Computed values

## vanadium dioxide(R), +1.2% biaxial strain parallel to (110)
PBEsol results
magnetic moment: 0.3 μB/atom

## In2PSb (R3m), at 8 GPa
PBE results
remark: doubtful
density of states within about 0.2 eV of the Fermi level: 0.037 states/eV per atom

## BaYbPBr (R3m)
PBE results
lattice constant a: 4.445 Å
lattice constant c: 22.55 Å
density: 5.441 g/cm³
mean distance to the nearest neighbour: 3.038 Å

## half-Heusler HfPdSn (F-43m)
PBEsol results
lowest optical phonon at the zone centre (negative if imaginary): 153.0 cm⁻¹
birefringence (extraordinary less ordinary index): 0.000

## vanadium (V) (Im-3m), under 2.5 GPa pressure
PBEsol results
calculated band gap: 0.0 eV
experiment: V (Im-3m) at ambient pressure: band gap 0 eV (a metal, no gap)

## silver(II) fluoride (AgF₂) (P4₂/mnm)
r2SCAN+rVV10 results
density of states within about 0.2 eV of the Fermi level: 0.546 states/eV per atom

## Mn₃FeNi₁₂ (P4/mmm), +4.5% equibiaxial strain in (001), other strain components zero
RPBE results
density of states within about 0.4 eV of the Fermi level: 0.891 states/eV per atom
spin polarisation near the Fermi level: -17.59 %
largest spin moment on one atom: 3.428 μB

## HfSi₅C₆ (P3m1)
GW (G₀W₀@PBE) results
calculated band gap: 1.7 eV

## zincblende magnesium oxide
GW (G₀W₀@PBE) results
calculated smallest direct gap: 5.758 eV
experiment: MgO (Fm-3m): band gap 7.8 eV (direct)

## Fe₄CoNi (Pm)
PBEsol results
volume: 11 Å³/atom

## GeBi₂Te₄ (I-4m2)
GFN1-xTB (tight binding) results
lowest optical phonon at the zone centre (negative if imaginary): -187.7 cm⁻¹

## MgAg₂SiTe₄ (I-4)
MACE-MPA-0 (machine-learned potential) results
lowest optical phonon at the zone centre (negative if imaginary): 29.86 cm⁻¹